crystal; symmetry; theory; formation enthalpy [eV per atom]; expt.
CsCl-type LaMg; -; DFT (r2SCAN); -0.12; formation enthalpy = -24.3 kJ/mol (298 K)
2H-molybdenum(IV) telluride; P6₃/mmc, no. 194; r²SCAN+rVV10; -0.31; MoTe2 (P21/m): formation enthalpy = -84 kJ/mol (powder, 298.15 K, quoted from O'Hare and Hope)